First-principles data

tetragonal BaO2 (I4/mmm), +1.5% uniaxial strain along [110]
functional: HSE06
calculated smallest direct gap: 3.757 eV
energy relative to the unstrained cell: 1.126 meV/atom
uniaxial stress, positive in tension: 1.651 GPa

ScCoFeGe2 (I-4m2), ε_biax = -2.25% in the (001) plane, all other strains zero
functional: MACE-MPA-0 (machine-learned potential)
remark: without LO-TO splitting
top optical phonon: 296 cm⁻¹

CaPdAl6 (P4/mmm), (001) biaxial strain, ε = -0.8%
functional: MACE-MPA-0 (machine-learned potential)
lowest optical phonon at the zone centre (negative if imaginary): 94.17 cm⁻¹

ScTi2N2 (Immm)
functional: r2SCAN
energy of formation: -1.71 eV per atom

Zn2Sn2P3Sb (C2)
functional: r²SCAN0+SOC
volume: 24.4 Å³ per atom

Ag3SiF7 (Cm), ε_biax = +4.5% in the (100) plane, all other strains zero
functional: PBEsol
mean distance to the nearest neighbour: 1.883 Å
shortest distance from F to its first shell of neighbours: 1.691 Å
longest distance from F to its first shell of neighbours: 2.242 Å

AgIrS2 (R-3m)
functional: r2SCAN
energy of formation: -0.41 eV per atom

NbSnPtS6 (P3m1)
functional: optB88-vdW
energy of formation: -0.75 eV per atom

CoCu2 (C2/m), on the lattice of IrCu2
functional: PBEsol+SOC
net moment: 0.56 μB per atom

K2TiNbO6 (Fm-3m)
functional: MS0
calculated band gap: 0.00 eV

sphalerite-type CdSe, uniaxial strain ε = -3% along [111]
functional: SevenNet-0 (machine-learned potential)
volume: 29.6 Å³ per atom
measured: unstrained CdSe (P63mc): volume 28.05 Å³/atom (diffraction)

MgCuIn (F-43m)
functional: PET-OMAD-S (machine-learned potential)
remark: without LO-TO splitting
top optical phonon: 220 cm⁻¹

CdHgS2 (Cm), using the MgHgS2 cell parameters
functional: HSE06
mean distance to the nearest neighbour: 2.501 Å
mean distance from the Cd site to its 4 nearest neighbours: 2.498 Å

TiPdSn (F-43m), on the lattice of HfPdSn
functional: r2SCAN
remark: without LO-TO splitting
top optical phonon: 187 cm⁻¹

AgCu2Pt (Ama2)
functional: PBEsol
bulk modulus: 176 GPa

NaLa2TaO6 (R3)
functional: PBEsol
energy of formation: -3.10 eV per atom

LiScAuAl (F-43m)
functional: AM05
calculated smallest direct gap: 1.147 eV

TiIrAl (P-62m)
functional: MACE-MPA-0 (machine-learned potential)
bulk modulus: 165 GPa

Ta6C5 (C2/m), (001) biaxial strain, ε = +1%
functional: SevenNet-l3i5 (machine-learned potential)
volume: 12.3 Å³ per atom

BaSrGa4O8 (P-31m)
functional: r²SCAN+D3(BJ)-ATM
energy of formation: -2.48 eV per atom

KRbLaAsSe4 (P2/m)
functional: WC
remark: doubtful: it includes the strain energy of another functional's geometry
energy of formation: -1.12 eV per atom

ScTeSe (P1)
functional: PBEsol
density of states within about 0.4 eV of the Fermi level: 0.347 states/eV per atom
highest zone-centre vibration of the computed cell: 258.1 cm⁻¹
energy of mixing from ScTe2 and ScSe2 in the Immm structure: 25.55 meV/atom

Hg2PbSSe2 (P3m1)
functional: HISS
mean electron mass: 0.15 electron masses

CsNaMg2As2 (P4mm)
functional: r2SCAN
energy of formation: -0.78 eV per atom